r2SCAN run on Ga₃Cu₂Zr₂ (P2₁/m), neutral gallium antisite on the zirconium site (9-fold site), periodic cell with 28 atoms finished: average DOS within approximately ±0.4 eV of the Fermi level = 0.371 states/eV per atom
SevenNet-0 (machine-learned potential) run on Hf2Sn2S5Se3 (Pm), neutral Se vacancy (site 1 of 3), 24-atom cell, from the pure elements (remark: doubtful: it includes the strain energy of another functional's geometry) finished: formation energy E_f = 0.90 eV
HSE06 run on Bi₂SnBa₂ (P4/mbm), (100) face, 12.6 Å slab (remark: doubtful) finished: average DOS within approximately ±0.2 eV of the Fermi level = 0.239 states/eV per atom
MS-B86bl run on NbZr₃C₄ (Cmmm), neutral vacancy on the zirconium sublattice (site 1 of 2), periodic cell with 32 atoms finished: average DOS within approximately ±0.4 eV of the Fermi level = 0.234 states/eV per atom
r2SCAN run on Al₂PAs (P-6m2) finished: volume = 17.0 A^3/atom
r2SCAN+D3(BJ) run on YB₂C₂ (I4/mcm), (101) face, 6.4 Å slab finished: surface energy γ = 2.04 J/m^2
PBEsol run on Fe₂TiZr (P4/mmm), (110) face, 4.3 Å slab finished: work function Φ = 3.93 eV
HSE06 run on Zn₂OSe (I-42d), arsenic incorporated on the selenium sublattice, 1 of 8 replaced (remark: doubtful: it includes the strain energy of another functional's geometry) finished: energy of substitution = 2.31 eV
r2SCAN run on K₃CsTe₂Cl₈I₄ (P-4m2) finished: volume = 35.5 A^3/atom
PBEsol run on Rh2CoCu2Al5 (Amm2), (010) surface, 4.2 Å film finished: average nearest-neighbor distance ⟨d_NN⟩ = 2.496 angstrom, slab thickness between the outermost nuclei = 2.476 angstrom, separation of the closest pair of atoms = 2.416 angstrom
PET-OMAD-S (machine-learned potential) run on α-Sn (Fd-3m), (311) face, 9.9 Å thick hydrogen-passivated film finished: surface energy referenced to the bulk and molecular H₂ = 0.594 J/m^2
PBEsol run on BiSn₂AgNi₃ (Cm), (010) face, 4.2 Å slab finished: surface energy γ = 1.00 J/m^2
HISS run on GaIn₃Se₃S, zinc incorporated on the gallium sublattice (next to 1 In, 1 S and 2 Se) in a sheet, 1 of 4 replaced finished: calculated largest spacing between adjacent energy levels near the Fermi level = 1.190 eV, calculated energy gap between occupied and unoccupied states = 1.073 eV, total magnetization of the cell = 1 Bohr magnetons, largest atomic spin magnetic moment = 0.158 Bohr magnetons
r2SCAN+rVV10 run on 3C-AlN, chromium incorporated on the aluminum sublattice, 1 of 27 replaced finished: total magnetization of the cell = 3 Bohr magnetons, largest atomic spin magnetic moment = 2.393 Bohr magnetons
PBEsol run on NaMg2AlS4 (I-42m) finished: m_e* = 0.27 m₀
PBEsol run on Cs₂SiF₆ (Fm-3m) finished: mass per unit volume = 3.922 g/cm^3, average nearest-neighbor distance ⟨d_NN⟩ = 2.033 angstrom, a = 8.840 angstrom, average distance between Cs and its 12 nearest neighbours = 3.165 angstrom; vs expt.: a = 8.864 Å (single crystal, 200 K, single-crystal X-ray diffraction)
SevenNet-l3i5 (machine-learned potential) run on FeRu₂Nb (P4/mmm), (110) face, 11.0 Å slab finished: surface energy γ = 1.90 J/m^2
r2SCAN run on Zn₈RhMg₃ (R3m) finished: a = 5.035 angstrom, unit-cell edge length c = 24.65 angstrom
PBEsol run on α-Rb₂Te (Pnma), (010) face, 5.5 Å slab finished: surface energy γ = 0.17 J/m^2
r2SCAN run on Cs5CuO2Te (P4/mmm), Hg substituting for Cu, 1 in 4 finished: calculated largest spacing between adjacent energy levels near the Fermi level = 0.657 eV, calculated energy gap between occupied and unoccupied states = 0.000 eV
HISS run on Ba5Ag (P4/mmm), (101) surface, 8.1 Å film finished: average DOS within approximately ±0.2 eV of the Fermi level = 1.604 states/eV per atom
PBEsol run on CuGdO₂ (R-3m), (11-20) face, 5.4 Å slab finished: largest atomic spin magnetic moment = 6.838 Bohr magnetons
r2SCAN run on Ga₇NAs₆ (I-4m2), indium incorporated on the gallium sublattice (site 2 of 4), 1 of 14 replaced finished: energy of substitution = 0.45 eV
HSE06 run on IrGe4 (Ccce), (001) surface, 5.7 Å film finished: calculated VBM–CBM gap = 0.00 eV
r2SCAN run on CsKSeF6 (P312) finished: a = 6.324 angstrom
HSE06 run on Rh₂MnTeO₈ (P2/m), neutral helium in an interstitial position, periodic cell with 24 atoms finished: average DOS within approximately ±0.4 eV of the Fermi level = 0.030 states/eV per atom, spin polarization near E_F = 11.46 %, total magnetization of the cell = 6 Bohr magnetons, largest atomic spin magnetic moment = 2.815 Bohr magnetons
PBEsol run on BiMgS₂Br, slab model of the (100) surface, ~13 Å thick, indexed on the ordered crystal's axes, outermost Bi replaced by Sb finished: electron affinity χ = 4.50 eV
r2SCAN run on AlGa₃As₂Sb₂ (Cmm2), boron incorporated on the aluminum sublattice, 1 of 4 replaced finished: calculated largest spacing between adjacent energy levels near the Fermi level = 0.457 eV, calculated energy gap between occupied and unoccupied states = 0.457 eV
r2SCAN run on NaO (P4₂/mnm) (remark: doubtful: it relaxed to a cell whose proportions differ from the given one's by over 8%) finished: volume = 14.2 A^3/atom; vs expt.: NaO (P-62m): volume 12.48 Å³/atom (diffraction)
PBEsol run on Mn6CN2 (P-31m), P substituting for N, 1 in 6 finished: average DOS within approximately ±0.4 eV of the Fermi level = 0.880 states/eV per atom, spin polarization near E_F = 16.32 %, total magnetization of the cell = 32.51 Bohr magnetons, largest atomic spin magnetic moment = 1.844 Bohr magnetons
PBEsol run on CrZrGe (P-62m) finished: lowest optical phonon frequency at Γ (imaginary shown as negative) = 120.2 1/cm
HSE12s run on SiSbTe3 (R-3), sheet, 4 layers finished: IP = 4.99 eV